| Crystal | Space group | System | Theory | Remark | Result | measured |
|---|---|---|---|---|---|---|
| CaMnFeSi2 | I-4m2 | - | r²SCAN | - | modulus of rigidity (G) 63 GPa; Young's modulus 152 GPa | - |
| ScSbTe3 | Pnma | - | DD-RSH-CAM with spin-orbit coupling | - | calculated band gap E_g 0.99 eV | - |
| Fe2GeO5 | P-1 | - | r2SCAN+U, with HSE06's ε∞ | - | static ε_r 14.2 | - |
| spinel MnCr2S4 | - | - | r²SCAN | - | V/N 18.4 A^3/atom | volume 18.45 Å³/atom (diffraction) |
| Sc3Hf4N8 | C2/m | (001) slab | r²SCAN | - | surface formation energy 1.36 J m⁻² | - |
| Ca2VO3 | P-3m1 | - | Boltzmann equation in the hybrid HSE06 | without scattering by spins | ratio of κ_L along the most conductive direction to that along the least conductive at 300 K (Boltzmann transport, HSE06) 1.11; min. principal κ_L (300 K, BTE, HSE06) 21.83 W/mK; κ_l,avg (HSE06, T = 300 K) 23.46 W/mK | - |
| AlHf4N3 | P6_3/mmc | - | r2SCAN, for the best-conducting or the mean polarisation | above a zero of ε1 at 0.44 eV that is too damped to count | lowest plasmon energy for the electric field along the most conductive direction or averaged over directions 17.55 eV | - |
| AgZnInSe3 | C222_1 | (301) slab | r2SCAN+rVV10 | - | surface formation energy 0.53 J m⁻² | - |
| BeZnGe2As4 | I-42m | - | Boltzmann equation in the hybrid HSE06 | k-mesh untested | ratio of κ_L along the most conductive direction to that along the least conductive at 300 K (Boltzmann transport, HSE06) 1.32; min. principal κ_L (300 K, BTE, HSE06) 24.58 W/mK; κ_l,avg (HSE06, T = 300 K) 29.8 W/mK | - |
| DyPaO4 | P4/mmm | - | r²SCAN | - | r2SCAN phonon thermal conductivity in the a direction at 300 K from Boltzmann transport theory 12.00 W/mK; component of the lattice thermal conductivity tensor along b at 300 K (DFT-r2SCAN, BTE) 12.00 W/mK; c-axis lattice thermal conductivity at 300 K from the Boltzmann transport equation with r2SCAN 9.73 W/mK; phonon mean free path at 50% cumulative lattice thermal conductivity at 300 K (BTE, r2SCAN) 13.8 nm; mean κ_lat at 300 K with no phonon–isotope scattering (r2SCAN phonon BTE) 11.26 W/mK; four-phonon contribution to the total scattering rate of heat-carrying phonons at 300 K (r2SCAN) 3.7 % | - |
| Pr2Rh2Ge | C2/c | - | r²SCAN | - | line resistivity at 8 nm linewidth and 300 K (square cross-section, r2SCAN with any spin-orbit coupling correction) 118.2 μΩ-cm; τ_Drude (300 K, r2SCAN, SOC-corrected where applicable) 4.3 fs; ρ_ph(77 K) from Ziman's formula (r2SCAN, with any SOC correction) 30.63 μΩ-cm; unscreened plasma frequency (r2SCAN, spin-orbit corrected where applicable) 2.78 eV; (1/ρ)(dρ/dT) of the phonon-limited resistivity at 300 K in r2SCAN with any SOC correction 0.344 % per K; ratio of the largest to the smallest principal resistivity 2.02 | - |
| SrRhBi | Pnma | (010) slab | r²SCAN | - | surface formation energy 0.69 J m⁻² | - |
| Cd2Zn2Te3Se | C2 | - | HSEsol | - | magnetic moment 0.00 Bohr magnetons per atom | - |
| Na2SbAs4P | I-4 | - | r2SCAN+rVV10 | - | ΔE_f -0.13 eV atom⁻¹ | - |
| ZrSi2O6 | C2/c | (011) slab | r²SCAN | - | surface formation energy 1.42 J m⁻² | - |
| ordered In0.5Al0.5Sb | P-4m2 | - | HSE06, on the structure from r2SCAN+rVV10, of the electrons alone, at long wavelengths | - | HSE06 birefringence 0.003; refractive index from the HSE06 hybrid functional 3.382 | - |
| LiMgZr | P4/nmm | - | G0W0@r2SCAN | - | inelastic lifetime τ of 2 eV electrons in the G0W0 approximation 4.8 fs; mean free path for inelastic scattering of 2 eV electrons at the G0W0 level 1.8 nm; mean free path for inelastic scattering of 5 eV electrons at the G0W0 level 0.6 nm; G0W0 hole lifetime at 2 eV 3.0 fs; inelastic mean free path (IMFP) of 2 eV holes from G₀W₀ 1.2 nm | - |
| RbSbBrF3 | P-1 | - | perturbation theory (r2SCAN) | - | high-frequency dielectric constant ε_∞ used in the AMSET calculation 2.9 | - |
| NdMn6Ge6 | P6/mmm | - | r2SCAN+DMFT at 600 K with a fixed double counting | - | relative change in resistivity for a tenfold reduction in the assumed scattering rate 3 %; DMFT power factor in the paramagnetic state at 600 K 0.1 μW/(cm K²); κ_el (DMFT, PM phase, T = 600 K) 7.4 W/mK | - |
| antiperovskite Sr3SnO | Pm-3m | - | r²SCAN | - | ΔE_f -1.70 eV atom⁻¹ | - |
| Zr2Co3Ga | P6_3/mmc | compare: mixture | PBEsol | - | V_0 (PBEsol) 13.83 A^3/atom; PBEsol formation enthalpy ΔH_f at 0 K -0.480 eV atom⁻¹; maximum local magnetic moment (PBEsol) 0.00 μ_B | - |
| V2F7 | Pbcn | - | r²SCAN | the magnetic order is undecided | magnetic moment 0.33 Bohr magnetons per atom | - |
| ordered CdSn0.5Ge0.5P2 | I-4 | - | HSE06 | - | calculated band gap E_g 1.47 eV | - |
| TlAs3O8 | P-3 | - | HSE06, of the electrons alone, at long wavelengths | - | n_max − n_min 0.012; real part of the refractive index 1.763 | - |